Simulation summary

compound  symmetry  system  functional  remark  result  lab value
cesium barium tin telluride (Cs2BaSnTe4)  I-42m  -  r2SCAN+rVV10  -  V/N 42.5 Å³/atom  -
barium magnesium nitride (BaMg2N2)  P-3m1  -  r2SCAN  -  V/N 15.7 Å³/atom  -
LaIr3Sn4  P4/mmm  no spin  r2SCAN  -  formation energy -0.46 eV atom⁻¹  -
B3N3Cl6  R3  -  r2SCAN+D4  -  density 2.12 g/cm3; energy relative to the most stable decomposition products 316 meV/atom  -
Li5BO4  Aea2  -  r2SCAN+rVV10  -  calculated min. direct gap 5.86 eV  -
europium copper beryllium germanide (Eu2CuBe3Ge4)  P-4m2  -  PBE  -  net magnetization 1.37 μB per atom  -
barium manganese technetium oxide (Ba2MnTcO6)  P-3m1  -  HSE06  -  HSE06 band gap 2.17 eV  -
thallium bromide (TlBr2)  I-42m  -  vdW-DF-cx  -  density 5.38 g/cm3; energy relative to the most stable decomposition products 18 meV/atom  -
CsY2F7  Cmmm  -  HSE06  -  formation energy -4.07 eV atom⁻¹  -
Li6SrON2  P-3m1  -  r2SCAN  -  V/N 10.2 Å³/atom  -
technetium nitride (Tc3N2)  R-3m  -  r2SCAN  -  rigidity modulus 176 GPa; Young's modulus 456 GPa  -
Ta-Os-Ir compound Ta2Os3Ir3  Cmmm  -  PBE  -  V/N 15.1 Å³/atom  -
LiScGe2O6  Pmc21  -  r2SCAN  -  net magnetization 0.00 μB per atom  -
manganese silver arsenide (MnAgAs)  P-62m  -  r2SCAN  -  maximum local magnetic moment 3.96 μB; μ_0M 0.00 T; Fermi-level spin polarization magnitude 0.0 %; energy gain of the FM state over the most stable alternative spin configuration -217.1 meV per magnetic atom  -
Eu-Ga-Al compound EuGa2Al2  I4/mmm  -  r2SCAN  -  maximum local magnetic moment 6.84 μB; μ_0M 0.82 T; Fermi-level spin polarization magnitude 25 %; energy gain of the FM state over the most stable alternative spin configuration 16 meV per magnetic atom  saturation moment per atom = 1.4 μB (tetragonal ordered BaAl4-type, Al on 4d and Ga on 4e, single crystal, 1.8 K, magnetisation isotherms up to 7 T)
Mg2TeSe  R32  -  HSE06+D3  -  V/N 35.5 Å³/atom  -
lithium iron sulfide (Li3Fe4S7)  R3  -  r2SCAN  -  maximum local magnetic moment 3.45 μB; μ_0M 0.00 T  -
barium copper oxide (BaCu2O3)  I41/amd  -  r2SCAN  -  density 6.02 g/cm3; energy relative to the most stable decomposition products 37 meV/atom; crystal binding energy relative to isolated atoms 4.52 eV atom⁻¹  -
K2Si4S9  P1  compare: mixture  PBE  -  DFT-PBE atomic volume 24.80 Å³/atom; formation energy ΔE_f at the Perdew–Burke–Ernzerhof level -0.805 eV atom⁻¹  -
manganese selenide (MnSe)  Cm  -  HSE06  -  calculated bandgap 2.27 eV  MnSe (NaCl type, Fm-3m): band gap = 2.5 eV
potassium lithium zinc sulfide (KLiZnS2)  I-4m2  -  r2SCAN+rVV10  -  density 2.91 g/cm3; energy relative to the most stable decomposition products -33 meV/atom; crystal binding energy relative to isolated atoms 3.40 eV atom⁻¹  -
Rb3K7Cd3O8  Cm  -  r2SCAN  -  net magnetization 0.00 μB per atom  -
PrNbO4  C2/c  -  r2SCAN  4f levels left out  calculated min. direct gap 4.33 eV  -
lanthanum europium platinum boride (LaEu2Pt7B2)  R-3m  -  r2SCAN  -  density 14.73 g/cm3; energy relative to the most stable decomposition products 23 meV/atom; crystal binding energy relative to isolated atoms 5.98 eV atom⁻¹; D(E_F) 0.39 per eV per atom  -